DFT results

formula & space group & expt. & method & remark & average volume per atom [Å3/atom] \\
\hline
AlB2-type niobium diboride & - & - & GGA-PBEsol & - & 9.1 \\
Ta3Hf2C5 & No. 139 & - & MACE-MPA-0 (machine-learned potential) & - & 11.6 \\
ilmenite nickel titanium oxide & No. 148 & volume 10.08 Å³/atom (diffraction) & rigid-ion Morse (force field) & not the ground state & 10.4 \\
ZrTa2Mo3C6 & P2/m & - & GGA-PBEsol & - & 10.8 \\
WTiTe8 & No. 89 & - & PET-MAD-S 1.6 (machine-learned potential) & - & 29.9 \\
Al4SiO8 & No. 12 & - & GGA-PBE & - & 9.8 \\
MgCd3ZnTe5 & R3m & - & SevenNet-0 (machine-learned potential) & - & 34.6 \\
WHf3C4 & No. 123 & - & PET-OMAD-S (machine-learned potential) & - & 11.6 \\
Ti2AlAs & Imm2 & - & MACE-MPA-0 (machine-learned potential) & - & 16.5 \\
GeSi2N4 & No. 6 & - & PET-OMAD-S (machine-learned potential) & - & 11.1 \\
NiPtGeSi & No. 26 & - & MACE-MPA-0 (machine-learned potential) & - & 14.4 \\
Sc2YCs6As3Se3 & No. 189 & - & PET-OMAD-S (machine-learned potential) & - & 41.1 \\
RuSi2 & No. 225 & - & MACE-MPA-0 (machine-learned potential) & - & 15.3 \\
GeSi5 & No. 44 & - & LDA & - & 20.4 \\
Ir3Ni3Pd2Si8 & No. 8 & - & GGA-PBEsol & - & 13.4 \\
BaSr3Zr2O8 & Amm2 & - & SevenNet-0 (machine-learned potential) & - & 16.4 \\
PtW & No. 51 & - & EAM (force field) & - & 16.8 \\
wurtzite cadmium(II) telluride & - & CdTe (F-43m): volume 34.01 Å³/atom (diffraction) & SevenNet-0 (machine-learned potential) & - & 36.4 \\
PtPdSbI & No. 156 & - & GGA-PBE & - & 23.1 \\
Pd & Fm-3m & volume 14.75 Å³/atom (diffraction) & EAM (force field) & - & 14.7 \\
Ag2KAsO4 & No. 121 & volume 15.42 Å³/atom (293 K, diffraction) & r2SCAN+D4 & - & 15.1 \\
L12 PtNi3 & Pm-3m & - & GGA-PBEsol & - & 11.7 \\
Cd3ZnMg2O6 & No. 8 & - & SevenNet-l3i5 (machine-learned potential) & - & 14.5 \\
ordered Sn0.6Si0.4 & No. 8 & - & GFN1-xTB (tight binding) & - & 28.7 \\